Simulation summary

Task: estimate the r2SCAN+U result for CuEr₂Ge₄O₁₂ (space group P1̄).
Answer: volume 13.0 Å³/atom
As measured, it has a volume of 13.07 Å³/atom (diffraction).

Q: What does r2SCAN+rVV10 give for C₁₁H₁₂FIN₄O₃ (space group P1)?
A: The volume is 9.7 Å³/atom.
In experiments on it, the volume is 10.30 Å³/atom (293 K, diffraction).

Q: What does r²SCAN give for the barium hafnium nitride BaHf₂N₃ (space group Immm)?
A: The volume is 15.4 Å³/atom.

Task: estimate the r²SCAN result for Ag3IrF6 (space group P21/c).
Answer: volume 14.3 Å³/atom

Task: estimate the r²SCAN result for Mg₂ZnAl₃ intermetallic (space group Cm).
Answer: volume 18.8 Å³/atom

Task: estimate the r²SCAN result for MgZrZn₁₀ intermetallic (space group Pmmm).
Answer: volume 15.6 Å³/atom

Q: What does r2SCAN+U give for V₆O₇F₅ (space group Pm)?
A: The volume is 10.7 Å³/atom.

Task: estimate the r²SCAN result for the lithium samarium dysprosium selenide Li₃SmDy₂Se₆ (space group C2/m).
Answer: volume 23.5 Å³/atom